DFT results

With DFT (r2SCAN), we obtain for Fe<sub>5</sub>W<sub>3</sub> [P4/mmm] (at 1.5 GPa) a dilatation ΔV/V of -0.622 %.

With DFT (r2SCAN), we obtain for InCd<sub>3</sub> [Pm-3m] a D(E) averaged from about 0.2 eV below to about 0.2 eV above E<sub>F</sub> of 0.314 states/eV per atom, a Fermi velocity averaged over the Fermi surface of 14.25 10⁵ m/s, a free-carrier plasma energy averaged over all directions of 9.536 eV and a bulk resistivity × MFP, directional mean of 8.539 10⁻¹⁶ Ω m².

With DFT (PBEsol), we obtain for TiMn<sub>2</sub>CdO<sub>6</sub> [R3] a magnetic moment of 0.80 μB per atom.

Calculations on Si [C2/m] (-1% uniaxial strain along [100]) with DFT (PBEsol) yield a wavenumber of the lowest-lying optical phonon at the Brillouin zone centre (negative if imaginary) of 70.37 cm-1, a Tr(κ<sub>L</sub>)/3 at 300 K of 47.09 W m-1 K-1 and a lattice thermal conductivity (κ<sub>xx</sub> + κ<sub>yy</sub> + κ<sub>zz</sub>)/3 at 300 K with one isotope per element of 48.50 W m-1 K-1. As measured, unstrained Si (diamond, Fd-3m) has a thermal conductivity of 1.5 W/(cm K), or 150 W/(m K).

With DFT (PBEsol), we obtain for Mo<sub>3</sub>TaTi<sub>2</sub> [P3m1] a ΔE<sub>f</sub> of -0.12 eV/atom.

Calculations on Ru<sub>2</sub>YGeSi [Fmm2] with hybrid DFT (HSE06) yield a theoretical band-gap energy of 0.00 eV.

With hybrid DFT (HSE06), we obtain for L12 Fe<sub>3</sub>Ge (-3% uniaxial strain along [111]) an average volume per atom of 12.6 A^3/atom. Measurements on unstrained Fe3Ge (P63/mmc) find a volume of 12.21 Å³/atom (diffraction).

With MACE-MPA-0 (machine-learned potential), we obtain for Ga<sub>3</sub>AlAg<sub>6</sub>Sr<sub>2</sub> [P-6m2] an average volume per atom of 21.6 A^3/atom.